In experiments on Co (P63/mmc), the volume is 11.08 Å³/atom (diffraction). When hcp cobalt is calculated with MEAM (force field), the mean atomic volume is 11 A^3/atom.

When SnSi11 [C222, orthorhombic] (biaxial ε∥ = -1.5%, (001) plane) is calculated with DFT (PBEsol), the mean atomic volume is 16 A^3/atom.

When ordered W0.25Mo0.75S2 [Imm2, orthorhombic] (+1% biaxial (010) strain at constant perpendicular cell length) is calculated with PBE+D3(BJ), the mean nearest-neighbour (NN) spacing is 2.407 Å, the minimum first-shell distance around S is 2.405 Å and the maximum distance from S to its first-shell neighbors is 2.414 Å.

When BiRuLa2O6 [R3, rhombohedral] (at 7.5 GPa) is calculated with SCAN, the electronic DOS in a window of about ±0.2 eV centered on the Fermi energy is 0.326 states/eV per atom, the spin polarization around the Fermi energy is -99.99 % and the highest spin magnetic moment among all atomic sites is 0.788 Bohr magnetons.

We ran GW (G0W0 from PBE) on H2CdO2 [P-3m1] (-0.5% uniaxial strain along [0001]) and found that its computed min. direct gap is 3.766 eV.

When GaAs (F-43m) is measured, the bulk modulus is 76.9 GPa. We ran DFT (PBE) on zinc-blende GaAs [F-43m] and found that its bulk modulus B0 is 62 GPa.

When Fe2Pt2Pd3 [I4/mmm, tetragonal] is calculated with DFT (PBEsol), the magnetic moment is 1.0 Bohr magnetons per atom.

When LuGa3O6 [Cm, monoclinic] is calculated with rSCAN, the electron effective mass is 0.29 m0.

We ran MACE-MPA-0 (machine-learned potential) on HfNb3O8 [Pmmm] and found that its mean atomic volume is 12 A^3/atom.

We ran PET-MAD-S 1.6 (machine-learned potential) on Ca2AsCl [P3m1, trigonal] and found that its wavenumber of the lowest-lying optical phonon at the Brillouin zone centre (negative if imaginary) is 90.39 cm^-1.

When YSc4InN6 [C2/m, monoclinic] (biaxial ε∥ = +0.8%, (001) plane) is calculated with DFT (r2SCAN), the maximum distance from Y to its first-shell neighbors is 2.387 Å and the out-of-plane strain ε⊥ for the (001) orientation is -0.370 %.

We ran hybrid DFT (HSE06) on scandium tantalate (ScTaO4) [I-4m2, tetragonal] and found that its computed band gap is 4.2 eV.

We ran DFT (PBE) on IrNiSi2 [Pmn21, orthorhombic] and found that its cell parameter a is 3.476 Å, its length of lattice vector b is 5.266 Å, its lattice parameter c is 5.925 Å, its ρ_calc is 9.403 g cm⁻³, its mean nearest-neighbour (NN) spacing is 2.370 Å and its minimum first-shell distance around Si is 2.362 Å.

We ran DFT (PBEsol) on ordered Ba0.5Sr0.5PbO3 [P4/mmm, tetragonal] (remark: doubtful: it includes the strain energy of another functional's geometry) and found that its enthalpy of formation is -1.7 eV per atom.

We ran PET-MAD-S 1.6 (machine-learned potential) on zinc silicon nitride (ZnSiN2) [R3m, rhombohedral] and found that its bulk modulus B0 is 186 GPa.

When Pb2HgGa2O6 [R-3m, rhombohedral] is calculated with DFT (PBEsol), the electron effective mass is 0.34 m0.

We ran DFT (PBEsol) on Sc2ZrAs2Se2 [Pmmm, orthorhombic] (+4.5% biaxial (010) strain at constant perpendicular cell length) and found that its electronic DOS in a window of about ±0.2 eV centered on the Fermi energy is 0.459 states/eV per atom, its strain-induced change in total energy is 57.19 meV/atom and its direction-averaged in-plane stress σip (positive for tension) is 8.266 GPa.

When ottemannite tin sesquisulfide [Pnma, orthorhombic] (biaxial ε∥ = +1%, (010) plane) is calculated with DFT (r2SCAN), the orientationally averaged effective hole mass (harmonic average) is 0.733 m0.

We ran RPBE on Pb2CoN2 [I4/mmm, tetragonal] (remark: not the ground state) and found that its electronic DOS in a window of about ±0.2 eV centered on the Fermi energy is 0.606 states/eV per atom, its spin polarization around the Fermi energy is -27.81 % and its highest spin magnetic moment among all atomic sites is 1.709 Bohr magnetons.

In the lab, K2NiF4 (I4/mmm) shows an ordered moment of 2 μB (K2NiF4 type, for Ni). We ran DFT (PBEsol) on potassium tetrafluoronickelate (K2NiF4) [I4/mmm, tetragonal] and found that its highest spin magnetic moment among all atomic sites is 1.572 Bohr magnetons.

We ran DFT (PBE) on CaCdZnS3 [P3m1, trigonal] (biaxial ε∥ = +1%, (0001) plane) and found that its computed min. direct gap is 1.525 eV.

We ran PBE0 on ZrPtSe4 [P2/m, monoclinic] (at 3 GPa) and found that its computed band gap is 0.0 eV.

We ran DFT-LDA on BeTeO4 [I-4, tetragonal] (remark: doubtful) and found that its orientationally averaged effective hole mass (harmonic average) is 2.352 m0.

We ran vdW-DF on Au4Co2Pd3Sb3 [P3m1, trigonal] and found that its electronic DOS in a window of about ±0.4 eV centered on the Fermi energy is 0.769 states/eV per atom, its spin polarization around the Fermi energy is -40.27 % and its highest spin magnetic moment among all atomic sites is 1.979 Bohr magnetons.

We ran DFT (PBEsol) on Cu6NBr3 [Fm-3m, cubic] (remark: doubtful: the gap is so narrow that the bands may be inverted) and found that its electron effective mass is 0.28 m0.

When BiVN2Br2 [Amm2, orthorhombic] is calculated with PBE+D3(BJ), the enthalpy of formation is 0.5 eV per atom.

We ran DFT (r2SCAN) on CaZrPd4Bi2 [R-3m, rhombohedral] and found that its computed band gap is 0.0 eV.

In the lab, HfO2 (P21/c) shows a band gap of 6.0 eV (monoclinic, approximate). We ran WC on baddeleyite-type hafnia and found that its computed band gap is 4.1 eV.

We ran PET-OMAD-S (machine-learned potential) on Al2BAs3 [P3m1, trigonal] and found that its mean atomic volume is 20 A^3/atom.

We ran DFT-LDA on NiPt [R-3m, rhombohedral] and found that its ρ_calc is 16.54 g cm⁻³, its mean nearest-neighbour (NN) spacing is 2.582 Å, its cell parameter a is 2.664 Å, its lattice parameter c is 12.44 Å and its average of the 12 shortest interatomic distances from the Ni site is 2.623 Å.

We ran DFT (PBE) on Sn2GeC [Pm, monoclinic] and found that its average of the 4 shortest interatomic distances from the C site is 2.105 Å.

When NbWCN [Pmm2, orthorhombic] (shear strain of +2.25% between the [001] and [010] directions) is calculated with DFT (r2SCAN), the electronic DOS in a window of about ±0.2 eV centered on the Fermi energy is 0.105 states/eV per atom.